Computed values

| crystal | symmetry | case | lab value | method | remark | result |
|---|---|---|---|---|---|---|
| YMg₆Ca₂ | P6/mmm | neutral Vac_{Mg} center, 27-atom cell, from the pure elements | - | HSE | doubtful: it includes the strain energy of another functional's geometry | E_form 1.14 eV |
| InTi₅ | Cmmm | - | - | HSE | doubtful: it includes the strain energy of another functional's geometry | ΔH_f -0.08 eV/atom |
| Ti2Nb3Ta2C7 | Cm | neutral Ta-on-Ti antisite (site 2 of 2), 42-atom cell | - | r²SCAN | - | mean outward displacement of first-shell atoms from the defect site 0.011 angstrom; maximum atomic displacement in the host lattice 0.024 angstrom |
| HfIrIn | P-62m | (10-10) surface, 15.5 Å film | - | r²SCAN | - | calculated VBM–CBM gap 0.00 eV |
| Ga₂MgTe₄ | I-42m | (101) surface, 16.1 Å film | - | GGA-PBEsol | - | electron affinity 4.31 eV |
| Al₆IrCa | P4/mmm | - | - | HSE | - | calculated VBM–CBM gap 0.00 eV |
| Sn₂PdPt₃La₂ | P3m1 | neutral Vac_{Pd} center, 32-atom cell, from the pure elements | - | GGA-PBEsol | - | E_form 0.99 eV |
| InCuPtHf | F-43m | - | - | HSE | - | density of states N(E) averaged over approximately E_F ± 0.4 eV 0.242 states/eV per atom |
| PtRb₂Te₂ | Immm | - | - | GGA-PBEsol | - | ΔH_f -0.78 eV/atom |
| ZrB₂ | P-3m1 | Mo_{Zr} center, 1 in 18 | - | SOGGA | - | density of states N(E) averaged over approximately E_F ± 0.4 eV 0.152 states/eV per atom |
| GeSi2 | P21/m | (010) surface, 7.8 Å film, hydrogen-capped | - | r²SCAN+rVV10 | - | valence band maximum below the vacuum level 4.77 eV |
| HgCu₂GeS₃Te | Cm | (010) surface, 4.0 Å film | - | optB88-vdW | - | valence band maximum below the vacuum level 5.82 eV |
| Sn₂NbS₆ | P-31m | 2D sheet, 3 layers | - | mBEEF | doubtful: the cells may differ in a second way, such as a distortion that only some of them made, so their differences needn't come from the stated change | electron work function 6.25 eV |
| GaMg₂PN₄ | Pmn2₁ | Ge_{Ga} center, 1 in 4 | - | r²SCAN | - | calculated maximum gap around the Fermi energy 1.454 eV; calculated HOMO-LUMO energy gap ΔE_HL 0.397 eV |
| Fe₉S₈ | Fm-3m | - | - | GGA-PBEsol | doubtful | density 5.530 g/cm^3; average nearest-neighbour interatomic distance 2.153 angstrom; lattice parameter a 9.697 angstrom; mean S–neighbor distance (4 nearest neighbors) 2.183 angstrom |
| Sn₅Te₆ | C2/m | (110) surface, 18.6 Å film | - | HSE | - | electron work function 4.78 eV |
| sillimanite (Al₂SiO₅) | - | As_{Si} center, 1 in 4 | undoped Al2SiO5 (Pnma): band gap = 9.1 eV (single crystal, XPS valence edge plus core-level electron energy loss onset) | HISS | - | calculated maximum gap around the Fermi energy 2.838 eV; calculated HOMO-LUMO energy gap ΔE_HL 2.507 eV; M_tot per cell 1 μB; maximum local spin moment 0.205 μB |
| W3VS5Se3 | Pm | neutral Se vacancy (site 1 of 3), 24-atom cell | - | rVV10 | - | density of states N(E) averaged over approximately E_F ± 0.4 eV 0.373 states/eV per atom |
| Ru₃BiO₆ | R3 | Fe_{Ru} center (site 2 of 3), 1 in 9 | - | r²SCAN | doubtful: the cells may be in different spin or electronic states, so their differences needn't come from the stated change | density of states N(E) averaged over approximately E_F ± 0.4 eV 0.495 states/eV per atom; M_tot per cell 4.319 μB |
| CoNb₄As | P4/mcc | - | - | r²SCAN+rVV10 | - | density of states N(E) averaged over approximately E_F ± 0.4 eV 0.738 states/eV per atom |
| Pd3As2 | Ibam | (010) surface, 10.2 Å film | - | GGA-PBEsol | - | density of states N(E) averaged over approximately E_F ± 0.2 eV 0.473 states/eV per atom |
| GaIn₂Mg₃Ca₃ | - | (10-10) slab, about 14 Å thick (on the ordered crystal's own axes), with Ba for the outermost Ca | - | GGA-PBEsol | - | average nearest-neighbour interatomic distance 3.017 angstrom; thickness excluding van der Waals radii 13.20 angstrom; distance from a substituted site to the nearest host atom in the film 3.436 angstrom |
| D019 Ir₃W | P6₃/mmc | Mn_{W} center, 25% Mn | - | GGA-PBEsol | - | density of states N(E) averaged over approximately E_F ± 0.4 eV 0.643 states/eV per atom; spin polarisation near the Fermi level 27.91 %; M_tot per cell 2.924 μB; maximum local spin moment 2.932 μB |
| CuSbS | Pnma | (010) surface, 5.9 Å film | - | HSE | - | calculated smallest valence-to-conduction band gap at the same k-point 1.315 eV |
| blue gold (In₂Au) | - | Rh_{In} center, 1 in 16 | - | HSE | doubtful | density of states N(E) averaged over approximately E_F ± 0.4 eV 0.334 states/eV per atom |
| W₂VMoSe₈ | P2 | - | - | r²SCAN+rVV10 | - | V/N 21.4 Å³/atom |
| B20 PtAl | P213 | Mo substituting for Al, 1 in 16 | - | r²SCAN | doubtful | M_tot per cell 1.701 μB |
| In3Ga3P2Sb3As | P1 | - | - | r²SCAN | - | ΔH_f -0.27 eV/atom |
| LaScRhSi2 | I-4m2 | (100) surface, 6.2 Å film | - | HISS | doubtful: it includes the strain energy of another functional's geometry | surface formation energy 1.74 J m-2 |
| RuY₈ | P-62m | - | - | HSE | - | density of states N(E) averaged over approximately E_F ± 0.4 eV 0.961 states/eV per atom |
| ScB4 | P4/mbm | (100) surface, 6.9 Å film | - | r²SCAN | - | average nearest-neighbour interatomic distance 1.804 angstrom; geometric slab thickness excluding atomic radii 5.976 angstrom; closest atom–atom distance 1.578 angstrom |
| TiV13Co2 | Cm | close pair | - | r²SCAN | doubtful: the cells may differ in a second way, such as a distortion that only some of them made, so their differences needn't come from the stated change | binding energy E_b of the defect pair (negative for attraction) -0.400 eV |